With LDA (VWN), we obtain for LiScTe2 (R-3m, No. 166) a calculated E_g (direct) of 1.098 eV. With EV93, we obtain for ZrSi2C3 (Imm2, No. 44) an electron effective mass m* of 0.35 mₑ. Calculations on Hf2GeS4Se2 (Cm) with B3LYP yield a calculated E_g (direct) of 1.716 eV. With HSE06, we obtain for Sr3AsBr3 (Pm-3m, No. 221) a calculated band-gap energy of 2.3 eV. Calculations on NaTlSSe (I212121, No. 24) with r2SCAN0 yield a calculated band-gap energy of 2.6 eV. With HSE06, we obtain for Ti4RuPd (P4/mmm, No. 123) a bulk modulus of 169 GPa. Calculations on delafossite PdCoO2 (+1% [0001] uniaxial strain) with PET-OMat-S (machine-learned potential) yield a minimum optical phonon frequency ω_min at the Γ point (imaginary modes negative) of 156.1 cm-1. With PET-OMat-S (machine-learned potential), we obtain for InGa2Al2Sb5 (I-4m2, No. 119) (remark: without LO-TO splitting) an ω_max(Γ) of 323 cm-1. Calculations on ordered Rb2S0.5Se0.5 (P4/mmm, No. 123) (-1% (001) biaxial strain) with vdW-DF-cx yield a calculated band-gap energy of 2.0 eV. With r²SCAN, we obtain for otavite (cadmium carbonate) a C33 of 106.2 GPa, a C44 of 37.12 GPa, a Poisson's ratio (Voigt–Reuss–Hill average) of 0.347, a v_L (polycrystal) of 5.608 km/s, a polycrystalline shear wave velocity of 2.711 km/s and a Debye temperature derived from elastic moduli of 401.0 K. Calculations on PtTe (P42/mmc, No. 131) with HSE06 yield a calculated band-gap energy of 0.0 eV. As measured, PtTe (orthorhombic) has a band gap of 0 eV (a metal, no gap). With r²SCAN, we obtain for Ba2CoAgC (P4/mmm, No. 123) (P = 3 GPa) a unit cell dimension a of 5.741 Å, a c-axis length of 3.594 Å, a mass per unit volume of 6.357 g/cm³, a nearest-neighbor distance averaged over all atoms of 2.544 Å, a shortest bond length from Co to its first coordination sphere of 1.797 Å and a d_max from Co to its first coordination shell of 1.797 Å. Calculations on NbRh3Ga2 (P4/mmm) (on the lattice of VRh3Ga2) with mBEEF yield a DOS within ~0.2 eV of E_F of 0.284 states/eV per atom. Calculations on Na2LiTlI4 (Cmmm, No. 65) (+1% (010) biaxial strain) with PET-MAD-S 1.6 (machine-learned potential) yield a volume per atom of 35 Å^3/atom. With Tersoff (force field), we obtain for ordered Si0.25Ge0.75 (R3m, No. 160) (-3% (0001) biaxial strain) a volume per atom of 21 Å^3/atom. Calculations on Ga2Se2Te (I41md, No. 109) (-1.5% (110) biaxial strain) with PET-MAD-S 1.6 (machine-learned potential) yield an elastic strain energy of 1.993 meV per atom and a mean in-plane normal stress in the tension-positive convention of -0.751 GPa. With r2SCAN0, we obtain for alpha-copper indium diselenide a calculated E_g (direct) of 1.762 eV. When it is measured, the band gap is 1.02 eV (chalcopyrite, approximate). Calculations on Cd2Pb2BiAs3 (C2) with HSE06 yield a volume per atom of 32 Å^3/atom. Calculations on ordered Ti0.75Hf0.25 (Amm2, No. 38) with HSE06 (remark: doubtful: it includes the strain energy of another functional's geometry) yield an enthalpy of formation of 0.1 eV atom⁻¹. Calculations on LaMn2Ge2N (Cmmm, No. 65) with GGA-PBEsol yield a unit cell dimension a of 5.647 Å, a cell length b of 5.654 Å, a c-axis length of 5.517 Å, a mass per unit volume of 7.694 g/cm³, a nearest-neighbor distance averaged over all atoms of 2.292 Å and a shortest bond length from La to its first coordination sphere of 2.758 Å. With MS-PBEl, we obtain for V2GeN (P63/mmc, No. 194) a DOS within ~0.2 eV of E_F of 0.826 states/eV per atom. Calculations on Bi2PS (R-3m) with optB88-vdW yield a volume per atom of 26 Å^3/atom. With GGA-PBEsol, we obtain for RuPtO4 (Cmmm) (+2.4% biaxial strain in the (001) plane, other dimensions held) a DOS within ~0.2 eV of E_F of 0.672 states/eV per atom, an elastic strain energy of 19.61 meV per atom and a mean in-plane normal stress in the tension-positive convention of 11.61 GPa. With SevenNet-0+D3(BJ) (machine-learned potential), we obtain for Cs3AgO (P63/mmc, No. 194) a C44 of 2.90 GPa, a maximum phonon frequency at Γ (simulation cell) of 298.1 cm-1, a Poisson's ratio (Voigt–Reuss–Hill average) of 0.339, a v_L (polycrystal) of 2.244 km/s, a polycrystalline shear wave velocity of 1.107 km/s and a Debye temperature derived from elastic moduli of 111.2 K. Calculations on anti-Ruddlesden-Popper Ca4Sb2O (I4/mmm) with DD-RSH-CAM yield a calculated E_g (direct) of 1.951 eV. Calculations on MgS (magnesium sulphide) (R3m, No. 160) with r²SCAN (remark: without LO-TO splitting) yield an ω_max(Γ) of 400 cm-1. As measured, MgS (Fm-3m) has a highest zone-centre phonon of 240 cm⁻¹ (infrared spectroscopy). Calculations on Cs2PbZn2Se4 (C2/m, No. 12) (same cell size and shape as Cs2PbZn2S4) with GGA-PBEsol yield an ε_s of 14. With vdW-DF2, we obtain for La2RuAgC (P4/mmm, No. 123) a DOS within ~0.2 eV of E_F of 0.589 states/eV per atom, a polycrystalline shear modulus in the Voigt-Reuss-Hill approximation of 31.52 GPa, a polycrystalline Young's modulus (Hill) of 83.62 GPa, a C11 of 136.0 GPa, a C12 of 36.75 GPa and a C13 of 36.61 GPa. With r2SCAN+D3(BJ)-ATM, we obtain for K2Al2Se3Te (C2, No. 5) (same cell size and shape as Ag2Al2Se3Te) a calculated band-gap energy of 2.4 eV. With GGA-PBEsol, we obtain for ordered Ta0.5Nb0.5N (Pmm2, No. 25) an electron effective mass m* of 0.46 mₑ. Calculations on ScNbGe (P4/nmm, No. 129) with MACE-MPA-0 (machine-learned potential) (remark: without LO-TO splitting) yield an ω_max(Γ) of 230 cm-1. With GGA-PBEsol, we obtain for InAlSb2 (P-4m2) (at 2 GPa) a calculated band-gap energy of 0.7 eV.